First-principles data

When hcp Ar (P63/mmc) (at 4 GPa) is calculated with rVV10 (remark: without LO-TO splitting), the top optical phonon is 169 cm⁻¹.
When Ba2FeInO6 (Fm-3m, no. 225) is calculated with PBEsol (remark: not the ground state; without LO-TO splitting), the top optical phonon is 703 cm⁻¹.
We ran r2SCAN on HfAl5 (Cmmm, no. 65) (+2% uniaxial strain along [001]) (remark: without LO-TO splitting) and found that its top optical phonon is 319 cm⁻¹.
We ran r2SCAN on SnGe6C (P3m1) (+1.5% uniaxial strain along [0001]) (remark: without LO-TO splitting) and found that its top optical phonon is 580 cm⁻¹.
When CsMgAuSe2 (Cmme) is calculated with r2SCAN (remark: without LO-TO splitting), the top optical phonon is 332 cm⁻¹.
We ran PBEsol on Ca2CdAl7 (P4mm, no. 99) (remark: without LO-TO splitting) and found that its top optical phonon is 405 cm⁻¹.
When Sr2Zn3 (Immm, no. 71) is calculated with MACE-MPA-0 (machine-learned potential) (remark: without LO-TO splitting), the top optical phonon is 158 cm⁻¹.
We ran HSE06+D3(BJ) on CS2 (R-3c, no. 167) (remark: without LO-TO splitting) and found that its top optical phonon is 1595 cm⁻¹. Experimentally, CS2 (Cmce) has a highest zone-centre phonon of 1530 cm⁻¹ (ATR infrared).
When Cs4BeAs2 (R-3m, no. 166) is calculated with SG4 (remark: without LO-TO splitting), the top optical phonon is 769 cm⁻¹.
When NaZn2AlTe4 (I-42m, no. 121) is calculated with r2SCAN (remark: without LO-TO splitting), the top optical phonon is 312 cm⁻¹.
When CoCuAl2 (Fm-3m, no. 225) is calculated with PET-OMat-S (machine-learned potential) (remark: without LO-TO splitting), the top optical phonon is 312 cm⁻¹.
We ran PET-OMAD-S (machine-learned potential) on LaScPt2Zn (I-4m2, no. 119) (-3% biaxial strain in the (001) plane) (remark: without LO-TO splitting) and found that its top optical phonon is 247 cm⁻¹.
We ran rev-vdW-DF2 on 2H-NbS2 (remark: without LO-TO splitting) and found that its top optical phonon is 400 cm⁻¹. When NbS2 (3-layer polytype, R3m) is measured, the highest zone-centre phonon is 450 cm⁻¹ (Raman spectroscopy).
We ran EAM (force field) on delta-Pd2Al3 (P-3m1) (+1% biaxial strain in the (11-20) plane) (remark: without LO-TO splitting) and found that its top optical phonon is 310 cm⁻¹.
When La3RuZn2 (P4/mmm, no. 123) (-1.6% biaxial strain in the (001) plane) is calculated with PBEsol (remark: without LO-TO splitting), the top optical phonon is 135 cm⁻¹.
When hexagonal Ni3In (+4.5% biaxial strain in the (11-20) plane) is calculated with r2SCAN (remark: without LO-TO splitting), the top optical phonon is 264 cm⁻¹.